DFT results

Crystal	Space group	Case	Method	Remark	Result	experimental value
RuO2	P42/mnm	-	PBE+D2	-	density of states within about 0.2 eV of the Fermi level 0.564 states/eV per atom	-
CeRh2P2 (100)	P4/nmm	4.1 Å film	PBEsol	-	density of states within about 0.2 eV of the Fermi level 1.236 states/eV per atom	-
B2 NiAl (110)	Pm-3m	10.0 Å film	LDA	doubtful: the k-mesh, or the interpolation on it, may be too coarse	density of states within about 0.2 eV of the Fermi level 0.475 states/eV per atom	-
NiAgCu2 (100)	I-4m2	3.7 Å film	LDA	-	density of states within about 0.2 eV of the Fermi level 0.637 states/eV per atom	-
AgAl (11-20)	P-6m2	5.8 Å film	revPBE+D3(BJ)	doubtful	density of states within about 0.2 eV of the Fermi level 0.325 states/eV per atom	-
RuCuAl4	I422	-	vdW-DF-C09	-	density of states within about 0.2 eV of the Fermi level 0.506 states/eV per atom	-
VNbSe4	P2/m	-	vdW-DF-cx	-	density of states within about 0.2 eV of the Fermi level 0.554 states/eV per atom; spin polarisation near the Fermi level 11.82 %; largest spin moment on one atom 1.012 μB	-
C49 HfSi2	Cmcm	(110) surface, 10.7 Å film	r2SCAN	-	density of states within about 0.2 eV of the Fermi level 0.320 states/eV per atom	-
NiAuCu2In2 (11-20)	P3m1	6.6 Å film	LDA	-	density of states within about 0.2 eV of the Fermi level 0.396 states/eV per atom	-
TiSi	Cmmm	(010) surface, 4.1 Å film	LDA	-	density of states within about 0.2 eV of the Fermi level 0.540 states/eV per atom	-
ordered NbAs0.5P0.5	Imm2	-	PBE	doubtful	density of states within about 0.2 eV of the Fermi level 0.182 states/eV per atom; mean Fermi velocity 3.077 10⁵ m/s	-
ordered Hf0.5Ti0.5N (110)	P4/mmm	4.3 Å film	PBE	-	density of states within about 0.2 eV of the Fermi level 0.529 states/eV per atom	-
Zr2Ga	I4/mcm	(101) surface, 10.5 Å film	PBE	-	density of states within about 0.2 eV of the Fermi level 1.020 states/eV per atom	-
hcp Ni	-	-	WC	-	density of states within about 0.2 eV of the Fermi level 2.067 states/eV per atom; spin polarisation near the Fermi level -82.95 %; largest spin moment on one atom 0.667 μB	Ni (Fm-3m): ordered moment 0.6 μB (for Ni, reduced to saturation at 0 K)
FeCoPd2	Pmmm	-	r2SCAN	-	density of states within about 0.2 eV of the Fermi level 0.692 states/eV per atom; mean Fermi velocity 4.012 10⁵ m/s; spin polarisation near the Fermi level -63.45 %; largest spin moment on one atom 3.335 μB	-
LiMg2 (10-10)	P-3m1	5.5 Å film	PBE	-	density of states within about 0.2 eV of the Fermi level 0.557 states/eV per atom	-